DFT results

rhombohedral TiBaO3 / rigid-ion Morse (force field) (remark: doubtful) / modulus of rigidity (Hill average) 87.75 GPa / VRH-averaged elastic modulus E 223.2 GPa / C11 227.4 GPa / C12 130.5 GPa / C44 130.5 GPa / ν_VRH 0.272; vs measured: TiBaO3 (P4mm): Young's modulus 110 GPa (ceramic, poled), Poisson's ratio 0.3 (ceramic, poled, 5.55 g/cm3); TiBaO3 (tetragonal, P4mm): shear modulus 67 GPa (polycrystal, 293 K, isotropic average from single-crystal data)
SnSi3Ge4 in #38, applied [100]–[001] shear of +1.2% / GGA-PBE / strain-induced change in total energy 0.570 meV/atom / shear component of the stress tensor 0.634 GPa
titanium tantalum silicide (TiTaSi2) in #166 / GGA-PBEsol / density of states within about 0.2 eV of the Fermi energy 0.603 states/eV per atom / average vF 4.047 10⁵ m/s
manganese platinum telluride (MnPtTe2) in #51 / GGA-PBE / density of states within about 0.2 eV of the Fermi energy 0.703 states/eV per atom / DOS spin polarization near EF -15.44 % / highest spin magnetic moment among all atomic sites 3.016 Bohr magnetons
TiHf4GeSi2O16 in #115 / PET-OMat-S (machine-learned potential) / modulus of rigidity (Hill average) 85.19 GPa / VRH-averaged elastic modulus E 224.9 GPa / C11 371.3 GPa / C12 81.13 GPa / C13 139.9 GPa / C33 428.5 GPa
SrGeO3 in #155, at 10 GPa / rigid-ion Morse (force field) / lowest zone-centre optic mode frequency (negative when imaginary) 59.47 cm⁻¹
Ti4GeSi7 in #5, under uniaxial strain of +2% in the [001] direction / r²SCAN / mean atomic volume 14 A^3/atom
perovskite MgGeO3 in Pnma, +1.5% uniaxial strain along [001] / GGA-PBEsol / theoretical E_gap 3.0 eV; vs measured: unstrained MgGeO3 (Pbca): optical gap 5.68 eV (polycrystal, 295 K, diffuse reflectance)
Pd3IrPt2Ge3 in Pm / PET-OMat-S (machine-learned potential) / mean atomic volume 16 A^3/atom
TiSiO4 in #3 / GGA-PBEsol / mean atomic volume 16 A^3/atom
Pt-Ni-Ga compound PtNiGa2 in #123 / GGA-PBEsol / ΔHf -0.5 eV/atom
Cu2GaScO4 in P-3m1 / AM05 / ΔHf -1.9 eV/atom